DFT results

Ba₄Hf₂O₁₁Sc₂ (space group P4/mmm) by HSE06 hybrid DFT -> volume 15.1 Å³/atom
NiO₈Rh₃ (space group P2) by r2SCAN meta-GGA -> volume 9.9 Å³/atom
BiOTi₂ (space group P2₁/m) by r2SCAN+rVV10 -> volume 16.8 Å³/atom
Be₄N₄Ta (space group P6₃/mmc) by r2SCAN meta-GGA -> volume 7.9 Å³/atom
GdBi30CrSe40S8 (space group P1) by r2SCAN+rVV10 -> volume 29.5 Å³/atom
CsGaIn₂Te₃Th₃ (space group Cm) by r2SCAN+rVV10 -> volume 35.5 Å³/atom
C₂HfTa (space group I4₁/amd) by r2SCAN meta-GGA -> volume 11.7 Å³/atom
IrNNa₂ (space group Cmcm) by r2SCAN meta-GGA -> volume 17.1 Å³/atom
N₂TeTh₂ (space group P3̄m1) by HSE06 hybrid DFT -> volume 21.7 Å³/atom; vs expt.: N2TeTh2 (I4/mmm): volume = 21.81 Å³/atom (diffraction)
As₄C₃N₃Zr₉ (space group R3m) by r2SCAN meta-GGA -> volume 15.1 Å³/atom
B₂Ga₂O₇Rb₂ (space group P2₁/c) by r2SCAN meta-GGA -> volume 15.2 Å³/atom; vs expt.: volume = 15.22 Å³/atom (297 K, diffraction)
LiCuZnTe2 (space group R3m) by HSE06 hybrid DFT -> volume 24.9 Å³/atom
La₂MnO₄ (space group I4/mmm) by r2SCAN meta-GGA -> volume 14.0 Å³/atom
Cu2ZnSnTe2Se2 (space group C2) by r2SCAN+rVV10 -> volume 25.4 Å³/atom
La₂MoO₆ (space group I4₁/acd) by r2SCAN meta-GGA -> volume 15.0 Å³/atom; vs expt.: La2MoO6 (I-42m): volume = 14.85 Å³/atom (diffraction)
CaIr2Be2 (space group C2/m) by r2SCAN meta-GGA -> volume 14.7 Å³/atom
Ga5O7 (space group Pc) by r2SCAN meta-GGA -> volume 12.2 Å³/atom
GeMn₄Se₈ (space group F4̄3m) by r2SCAN meta-GGA -> volume 22.5 Å³/atom
NbBC (space group Cmcm) by r2SCAN meta-GGA -> volume 9.5 Å³/atom
YN (space group F-43m) by r2SCAN meta-GGA -> volume 18.3 Å³/atom; vs expt.: YN (Fm-3m): volume = 14.50 Å³/atom (diffraction)
B2 nickel monosilicide (space group Pm3̄m) by r2SCAN meta-GGA -> volume 11.0 Å³/atom; vs expt.: NiSi (Pnma): volume = 12.09 Å³/atom (diffraction)
AgCu₄O₈Zn (space group Cm) by r2SCAN meta-GGA -> volume 10.6 Å³/atom
GeIrPr (space group P4/nmm) by r2SCAN meta-GGA -> volume 21.5 Å³/atom
MoO₆W (space group Pmn2₁) by r2SCAN+U -> volume 13.4 Å³/atom
AgAs₂Cr₂S₄ (space group R3̄m) by r2SCAN meta-GGA -> volume 19.6 Å³/atom
Ti6TaZn3Ga18 (space group P4mm) by r2SCAN meta-GGA -> volume 15.2 Å³/atom
GeK₂O₄Zn (space group Pca2₁) by r2SCAN meta-GGA -> volume 15.2 Å³/atom
Cd₂IrPd₂Zr₂ (space group I4/mmm) by r2SCAN meta-GGA -> volume 18.2 Å³/atom
V7Ir (space group I4/mmm) by r2SCAN meta-GGA -> volume 13.2 Å³/atom
NbCoAl (space group Cmcm) by r2SCAN meta-GGA -> volume 14.2 Å³/atom
CrGe₂₄Ta₁₁ (space group C222) by DFT (PBEsol) -> volume 15.7 Å³/atom
BS₂ScZr (space group P3m1) by r2SCAN meta-GGA -> volume 20.1 Å³/atom